Calculated properties

r2SCAN0 gives Cr5B3 in I4/mcm a total magnetic moment per atom of 0.26 Bohr magnetons per atom.
HSEsol gives rock-salt CoO in Fm-3m a calculated Eg^dir of 4.02 eV.
AM05 gives mullite-type BiMn2O5 an average volume per atom of 11.3 A^3/atom. When BiMn2O5 (Pbam) is measured, the volume is 11.59 Å³/atom (diffraction).
LDA predicts that scheelite-type CaMoO4 in I41/a has a cell parameter a of 5.134 Å and a c-axis lattice parameter of 11.066 Å. As measured, it has a = 5.223, c = 11.43 Å (scheelite type).
r2SCAN+D3 gives infinite-layer LaNiO2 a C33 of 265 GPa, a C44 of 49.7 GPa and a C66 of 91.1 GPa.
vdW-DF2 predicts that CrOCl in Pmmn has a cell parameter a of 3.269 Å, a b of 3.935 Å and a c-axis lattice parameter of 7.928 Å. As measured, it has a = 3.179 Å (on the paper's own axes).
rev-vdW-DF2 predicts that chalcopyrite CdGeAs2 has a cell parameter a of 6.013 Å and a c-axis lattice parameter of 11.385 Å. Experimentally, CdGeAs2 (I-42d) has a = 5.949 Å.
HSEsol predicts that Co2Al5 in P63/mmc has a ΘD of 654 K. In experiments on it, the Debye temperature is 601 K (single crystal, calorimetric, relaxation calorimetry).
vdW-DF2 predicts that Bi4Ge3O12 in I-43d has a bulk modulus B of 50 GPa.
MS2 predicts that rock-salt LaSb in Fm-3m has an average volume per atom of 34.3 A^3/atom. As measured, it has a volume of 34.17 Å³/atom (diffraction).
optB86b-vdW gives CsSCN in Pnma a bulk modulus B of 15 GPa. As measured, it has a bulk modulus of 13.2 GPa (adiabatic).
r2SCAN+D4 gives orthorhombic ZnSiN2 a ΔHf of -1.03 eV atom⁻¹.
PBE predicts that NbIr in P4/mmm has an effective isotropic shear modulus μ of 107 GPa, an isotropic Young's modulus of 282 GPa, an isotropic transverse contraction ratio of 0.320, a C11 of 434 GPa, a C12 of 138 GPa and a C13 of 191 GPa. Experiment gives it a Young's modulus of 268 GPa (L1_0).
PBE0 gives Cs2ZnGe3Te8 in P212121 a calculated band gap Eg of 2.00 eV. Experimentally, it has a band gap of 1.07 eV (orthorhombic).
revPBE predicts that Fe3Si in Fm-3m has an average volume per atom of 11.2 A^3/atom. Experimentally, it has a volume of 11.34 Å³/atom (diffraction).
BLYP gives zinc-blende GaP in F-43m a high-frequency dielectric constant of 11.3. In experiments on it, the electronic permittivity is 9.11 (300 K).
vdW-DF3-opt2 gives Pd(IO3)2 in Pbca an average volume per atom of 14.4 A^3/atom. Experiment gives it a volume of 14.76 Å³/atom (293 K, diffraction).
HSE06, corrected for spin-orbit coupling predicts that Sr2SnSe5 in P21212 has a ΔHf of -1.30 eV atom⁻¹.
PET-OMATPES (a learned potential that was trained on r2SCAN), at its own relaxed structure and not DFT's predicts that monoclinic Li2ZrO3 in C2/c has a ΔHf of -2.98 eV atom⁻¹. Measurements on it find a formation enthalpy of -1762 kJ/mol, or -3.044 eV/atom (298 K, Kubaschewski's thermochemical tables).
HSEsol gives inverse spinel MgFe2O4 in Imma an effective isotropic shear modulus μ of 87.6 GPa, an isotropic Young's modulus of 229 GPa and an isotropic transverse contraction ratio of 0.305. Measurements on MgFe2O4 (alloy, Fd-3m) find a shear modulus of 80.1 GPa (ultrasonics at 300 MPa).
BEEF-vdW gives FeOCl in Pmmn a C33 of 27.7 GPa, a C44 of 8.9 GPa and a C66 of 45.3 GPa.
RPA predicts that FeGe2 in I4/mcm (structure from r2SCAN relaxation) has a ΔHf of 0.02 eV atom⁻¹.
PBE0 predicts that fluorite-type PbF2 (remark: without LO-TO splitting) has a highest optical phonon frequency at Γ of 243 cm-1. Experiment gives it a highest zone-centre phonon of 257 cm⁻¹ (300 K, Raman scattering).
r2SCAN+D4 gives hcp Re in P63/mmc a C33 of 721 GPa, a C44 of 160 GPa and a C66 of 180 GPa. In the lab, Re (P63/mmc) shows a C33 of 683.5 GPa (hexagonal, single crystal, 298 K), a C44 of 161 GPa (hexagonal, single crystal, 298 K) and a C66 of 171.4 GPa (hexagonal, single crystal, 298 K).
rev-vdW-DF2 gives monoclinic Bi2O3 a cell parameter a of 5.910 Å, a b of 8.138 Å, a c-axis lattice parameter of 7.479 Å and a crystallographic angle β of 112.42 deg. When it is measured, a = 5.849, b = 8.164, c = 7.504 Å (alpha, monoclinic, 300 K, synchrotron powder XRD, on the paper's own axes).
PBE gives scheelite LiYF4 (remark: the highest polar mode's) a long-wavelength transverse optical (TO) phonon frequency of 404 cm-1.
revPBE+D3 gives wurtzite-stannite Cu2ZnSiS4 a cell parameter a of 7.219 Å, a b of 6.329 Å and a c-axis lattice parameter of 6.076 Å. Measurements on it find a = 7.437, b = 6.4, c = 6.139 Å (296 K, diffraction, on the paper's own axes).
HSE06 gives MnAl2O4 spinel in Fd-3m a Mn spin magnetic moment ms of 4.01 Bohr magnetons. Measurements on it find an ordered moment of 3.91 μB (cubic, for Mn, 4.2 K).
HSE06+D3 predicts that γ-Ni2SiO4 (remark: D3 may have made this false) has a cell parameter a of 8.007 Å. Experimentally, it has a = 8.042 Å (spinel, X-ray powder diffraction).
HSE06 gives delafossite CuAlO2 in R-3m a calculated band gap Eg of 3.48 eV.
BLYP predicts that Ni2B in I4/mcm has an average volume per atom of 9.2 A^3/atom. When it is measured, the volume is 8.82 Å³/atom (diffraction).
HSEsol gives rock-salt NaBr in Fm-3m an average volume per atom of 25.9 A^3/atom. As measured, NaBr (Fm-3m) has a volume of 26.65 Å³/atom (305 K, diffraction).